{"compound": "ZrHf2Sr3O9", "space_group": "P4/mmm, No. 123", "method": "SevenNet-0 (machine-learned potential)", "V/N [A^3/atom]": 14.4}
{"compound": "In3TeSeS", "space_group": "Cm, No. 8", "system": "under an applied pressure of 3 GPa", "method": "DFT (LDA)", "remark": "doubtful: the gap is so narrow that the bands may be inverted", "electron effective mass m* [m_0]": 0.08}
{"compound": "Mg2SiO4", "space_group": "Fd-3m, No. 227", "system": "shear strain of +3.6% between the [001] and [110] directions", "method": "DFT (PBE)", "remark": "doubtful", "direction-averaged hole mass m_h (harmonic mean) [m_0]": 2.319}
{"compound": "β-Si3N4", "system": "ε_[1-100] = +1.2%, uniaxial", "method": "DFT (PBE)", "lattice constant a [Å]": 7.724, "unit-cell edge length c [Å]": 2.923, "crystal density [g/cc]": 3.111, "⟨d_NN⟩ [Å]": 1.748, "shortest N–neighbor distance in the first coordination shell [Å]": 1.746, "largest N–ligand distance in the first coordination shell [Å]": 1.757, "measured": "unstrained Si3N4 (β, P63/m): density 3.19 g/cm³ (x-ray diffraction); unstrained Si3N4 (β, hexagonal, P63/m): a = 7.607, c = 2.909 Å"}
{"compound": "Ga3AlPAs3", "space_group": "Cm", "system": "+2.4% biaxial strain in the (010) plane, other dimensions held", "method": "PBEsol+D3", "direction-averaged hole mass m_h (harmonic mean) [m_0]": 0.116}
{"compound": "ordered W0.5Mo0.5", "space_group": "Cmmm, No. 65", "system": "(010)-plane biaxial strain: -1%", "method": "EAM (force field)", "V/N [A^3/atom]": 15.7}
{"compound": "InTlClBr", "space_group": "P4mm, No. 99", "system": "ε_[001] = -1%, uniaxial", "method": "DFT (LDA)", "V/N [A^3/atom]": 26.8}
{"compound": "diopside (CaMgSi2O6)", "space_group": "C2/c", "system": "+1.5% uniaxial strain along [010], other dimensions held", "method": "PBE0@PBE", "theoretical smallest direct gap [eV]": 7.430}
{"compound": "ordered Cd0.5Zn0.5H2", "space_group": "Cmmm, No. 65", "method": "SevenNet-l3i5 (machine-learned potential)", "lowest optical phonon frequency at Γ (imaginary shown as negative) [cm^-1]": 42.28}
{"compound": "ordered Ta0.5Nb0.5WS4", "space_group": "Cmmm, No. 65", "method": "PET-OMat-S (machine-learned potential)", "V/N [A^3/atom]": 19.6}
{"compound": "Ga3AlO6", "space_group": "Cm", "system": "-3.6% uniaxial strain along [010]", "method": "HSE06@PBE", "theoretical energy gap [eV]": 4.34, "measured": "Al0.5Ga1.5O3 (alloy, monoclinic beta, C2/m): band gap 5.15 eV (film, XPS energy loss onset)"}
{"compound": "27R-SiC", "space_group": "R3m", "system": "+1% biaxial strain in the (0001) plane, other dimensions held", "method": "GFN1-xTB (tight binding)", "electron effective mass m* [m_0]": 0.58, "measured": "unstrained SiC (alpha, wurtzite, P63mc): electron mass 0.6 m_e (300 K)"}
{"compound": "Sc2O2S", "space_group": "P6_3/mmc, No. 194", "system": "ε_[1-100] = +0.5%, uniaxial", "method": "DFT (PBEsol)", "average Poisson strain [%]": -0.156}
{"compound": "PbHgSe2", "space_group": "R-3m", "system": "at 1 GPa", "method": "DFT (LDA)", "electronic density of states near the Fermi level (within about 0.2 eV) [states/eV per atom]": 0.256, "average Fermi velocity [10⁵ m/s]": 6.052}
{"compound": "MnAgLiF6", "space_group": "P-3, No. 147", "method": "DFT (r2SCAN)", "net magnetic moment μ [μB per atom]": 0.33}
{"compound": "ordered InP0.5As0.5", "space_group": "P-4m2, No. 115", "method": "RPBE", "V/N [A^3/atom]": 28.7}